Compound, Space group, Case, Method, Remark, Result, experiment
triclinic SiO₂, No. 1, +2% uniaxial strain along [100], DFT-r2SCAN, -, mean atomic volume 17 Å3/atom, unstrained SiO2 (P1): volume = 14.74 Å³/atom (diffraction)
monoclinic RbCdInI₄Br₂, No. 5, +0.75% biaxial strain in the (001) plane, DFT-HSE06, -, calculated Eg 3.0 eV, -
trigonal TaMoCN, No. 156, P3m1 order with 19% unlike pairs, DFT-r2SCAN, -, mass density 11.73 g/cm^3; mean NN distance 2.199 Å; unit-cell parameter a 2.935 Å; c-axis length 22.99 Å, -
monoclinic C₃H₅N₅, No. 14, at 2 GPa, HSE06+D3(BJ), -, calculated minimum direct energy gap 4.879 eV, -
orthorhombic PbSe₂, No. 62, -, v2-sregTM, -, calculated minimum direct energy gap 0.171 eV, -
Sr2NiO3Cl, P4/nmm, -, DFT-HSE06, -, magnetic moment per atom 0.1 μB per atom, -
tetragonal MnFeAl, No. 107, -, SevenNet-l3i5 (machine-learned potential), doubtful: it relaxed to a cell whose proportions differ from the given one's by over 8%, lowest ω_opt(Γ) (< 0 if imaginary) 161.4 1/cm, -
Y3Si2C2, I4/mmm, on the lattice of U3Si2C2, DFT-PBEsol, -, mean density of states in a window of roughly ±0.2 eV centred on EF 0.514 states/eV per atom, -
tetragonal Sr₂BaBN₃, No. 123, -, MACE-MPA-0 (machine-learned potential), without LO-TO splitting, ω_max(Γ) 1618 1/cm, -
V4Co5Bi5, I-4, on the lattice of V4Co5Sb5, DFT-PBEsol, -, calculated minimum direct energy gap 0.898 eV, -
monoclinic Ge₆SnSi₃C₆, No. 6, -1% biaxial strain in the (001) plane, DFT-HSE06, -, mean atomic volume 14 Å3/atom, -
monoclinic Fe₂Co₇Pt₃, No. 8, -1% biaxial strain in the (001) plane, DFT-HSE06, -, mean density of states in a window of roughly ±0.4 eV centred on EF 0.324 states/eV per atom; spin polarization near the Fermi level -35.36 %; largest atomic spin magnetic moment 3.384 Bohr magnetons, -